DFT results

PET-OMAD-S (machine-learned potential) gives PbHg3STe3 in Pmm2 an average volume per atom of 34.5 Å³/atom.

hybrid DFT (HSE06) predicts that Na2InGaTe4 in Fmm2 has an average volume per atom of 36.3 Å³/atom.

DFT (PBEsol) predicts that RbLiH2Br2Cl2 in C2 (-2.4% uniaxial strain along [010]) has an average volume per atom of 24.5 Å³/atom.

MACE-MPA-0 (machine-learned potential) gives Y4AuZn in P4/mmm (+2.4% (001) biaxial strain) an average volume per atom of 27.5 Å³/atom.

DFT (PBEsol) predicts that CuSbAs2 in I-42d (-1.5% (001) biaxial strain) has an average volume per atom of 23.6 Å³/atom.

DFT (PBEsol) predicts that NaSn2As2 in R-3m (uniaxial strain ε = +0.75% along [1-100]) has an average volume per atom of 25.5 Å³/atom. Experiment gives unstrained NaSn2As2 (R-3m) a volume of 25.55 Å³/atom (diffraction).

DFT (PBEsol) predicts that RhNi3 in Pmmn has an average volume per atom of 11.3 Å³/atom.

DFT (PBEsol) gives VWB4 in Pmmm (uniaxial strain ε = +1% along [100]) an average volume per atom of 8.2 Å³/atom.

MS0 predicts that YCrRh6 in P4/mmm has an average volume per atom of 14.5 Å³/atom.

DFT (PBEsol) gives Y2Cu2Cd in Immm an average volume per atom of 20.3 Å³/atom.

DFT (PBEsol) gives Ca2CoPt3 in C2/m an average volume per atom of 17.4 Å³/atom.

hybrid DFT (HSE06) predicts that Be2Hg3S4Se in Imm2 has an average volume per atom of 21.3 Å³/atom.